A sheet of GeSe (+2.25% uniaxial strain along a shortest lattice vector, other dimensions held) was studied in PBE, where its lowest zone-centre optic mode frequency (negative when imaginary) equals 71.96 cm⁻¹.
GeC5Si2 (Cm) (+2% uniaxial strain along [100], other dimensions held) was studied in HSE06@PBE, where its computed band-gap energy equals 2.02 eV.
Within PBE, CsPbI3 (#140) is found to have a volume per atom of 50.8 Å³/atom. In the lab, CsPbI3 (Pnma) shows a volume of 44.39 Å³/atom (293 K, diffraction).
Within PBE, TiSiC2 (Cm) (at 6 GPa) is found to have a hole effective mass (harmonic mean over directions) of 0.796 m_e.
AlB2-type ScB2 (+2% uniaxial strain along [11-20]) was studied in SevenNet-l3i5 (machine-learned potential), where its elastic strain energy equals 4.203 meV atom⁻¹ and its uniaxial normal stress (compression negative) equals 6.636 GPa.
rock-salt ScN was studied in HSE06 (remark: doubtful: the step to a band edge, which was taken from another method's bands, may not hold here), where its computed band-gap energy equals 0.93 eV. In experiments on it, the band gap is 1.2 eV (rock salt, ARPES).
Within LDA, Ru2PS2Br (#4) (+2.25% biaxial strain in the (001) plane, other dimensions held) (remark: doubtful) is found to have an elastic strain energy of 19.70 meV atom⁻¹.
HfZrS3Se (#156) was studied in PBE+D3(BJ), where its computed lowest direct bandgap equals 1.236 eV.
PbGeO2 (#8) (at 1 GPa) was studied in HSE06@PBE, where its computed lowest direct bandgap equals 2.313 eV.
ZrTi3O8 (Immm) (-1% biaxial strain in the (001) plane) was studied in r2SCAN, where its electron effective mass m* equals 1.03 m_e.
ordered CsCl0.5Br0.5 (#12) (+1.6% biaxial strain in the (001) plane) was studied in PBE, where its electron effective mass m* equals 0.41 m_e.
Within B3LYP, RbKNb2O6 (#123) (-1.6% uniaxial strain along [001]) is found to have a computed band-gap energy of 3.15 eV.
Within PBEsol, RbBiO3 (#221) is found to have a Poisson's ratio νH in the Hill approximation of 0.191, a longitudinal sound velocity vl (polycrystalline) of 5.074 km s⁻¹, a polycrystalline shear wave velocity of 3.137 km s⁻¹ and a Debye temperature from elastic constants of 413.8 K.
Within MACE-MPA-0 (machine-learned potential), BaSnO2S (#123) is found to have an elastic stiffness constant C44 of 34.31 GPa, a Poisson's ratio νH in the Hill approximation of 0.227, a longitudinal sound velocity vl (polycrystalline) of 4.862 km s⁻¹, a polycrystalline shear wave velocity of 2.888 km s⁻¹ and a Debye temperature from elastic constants of 359.7 K.
Within r2SCAN, rhombohedral Sb (R-3m) (-2.25% uniaxial strain along [1-100]) (remark: without LO-TO splitting) is found to have a highest Γ-point phonon frequency of 159 cm⁻¹. Experiment gives unstrained Sb (R-3m) a highest zone-centre phonon of 155.8 cm⁻¹ (single crystal, 7 K, femtosecond pump-probe reflectivity).
Within PBEsol, PtAu (R-3m) is found to have a density of electronic states g(E) within roughly 0.2 eV on either side of the Fermi level of 0.621 states/eV per atom and a Fermi-surface average of vF of 6.126 10⁵ m/s.